DFT results

- CdZnS2 [P-4m2], +1.2% biaxial strain in the (001) plane: PBE+D3(BJ) elastic strain energy 1.262 meV per atom, average in-plane stress (σxx + σyy)/2 (tensile > 0) 0.689 GPa
- zinc-blende aluminum phosphide: LDA calculated minimum direct energy gap 3.246 eV [lab value: smallest direct gap = 3.62 eV (experimental value from Madelung's handbook)]